rVV10 run on C18H10S4 (No. 2), P = 4 GPa (remark: doubtful) finished: hole mass (harmonic mean over directions) = 0.690 m_e
HSE06+D3(BJ) run on Sn2PtS6 (No. 164) finished: energy of formation = -0.56 eV/atom
r²SCAN run on D022 TaPd3 (I4/mmm), +1% biaxial strain in the (110) plane finished: lattice constant a = 3.906 Å, lattice constant c = 8.095 Å, density = 13.45 g/cm³, mean distance to the nearest neighbour = 2.738 Å, shortest distance from Pd to its first shell of neighbours = 2.738 Å, longest distance from Pd to its first shell of neighbours = 2.812 Å; vs experiment: unstrained TaPd3 (I4/mmm): a = 3.88, c = 7.978 Å (diffraction)
HSE06 run on Hf3C2N (No. 164) finished: calculated band gap = 0.00 eV
MACE-MPA-0 (machine-learned potential) run on PdNi2InSb (P3m1), +2% biaxial strain in the (0001) plane finished: volume = 17.3 Å³/atom
BLYP run on W2Ru7Ir (No. 156) finished: density of states within about 0.2 eV of the Fermi level = 0.855 states/eV per atom
PBEsol+D3 run on AlGeP (No. 156) finished: calculated band gap = 0.69 eV
EAM (force field) run on Cu3Al (No. 194), -0.75% biaxial strain parallel to (10-10) finished: volume = 11.5 Å³/atom
LDA run on D03-ordered Fe3Al, +1.5% [110] uniaxial strain finished: net moment = 1.28 μB/atom; vs experiment: unstrained Fe3Al (Fm-3m): saturation moment per atom 1.3 μB
r²SCAN run on CoPd4 (I4/m), spins ferromagnetic finished: density of states within about 0.4 eV of the Fermi level = 0.932 states/eV per atom, spin polarisation near the Fermi level = -44.78 %, largest spin moment on one atom = 2.298 μB
GGA-PBEsol run on CsIO3 (No. 160), -1.6% biaxial strain parallel to (0001) finished: lowest optical phonon at the zone centre (negative if imaginary) = 82.50 cm⁻¹
r²SCAN run on Cr3Au5 (No. 65), P = 2 GPa (remark: not the ground state) finished: density of states within about 0.2 eV of the Fermi level = 0.462 states/eV per atom, spin polarisation near the Fermi level = 31.31 %, largest spin moment on one atom = 3.914 μB
r2SCAN+rVV10 run on TiIrCoCu (No. 216), lattice parameters set to TiIrCoAl values finished: net moment = 0.22 μB/atom
AM05 run on HfNbGaC (P-6m2) finished: density of states within about 0.2 eV of the Fermi level = 0.295 states/eV per atom
r2SCAN-L run on Ti5Ir4Al (No. 123) finished: energy of formation = -0.74 eV/atom
rVV10 run on C6H10Cl4N4Pt (No. 2) finished: mean electron mass = 2.51 m_e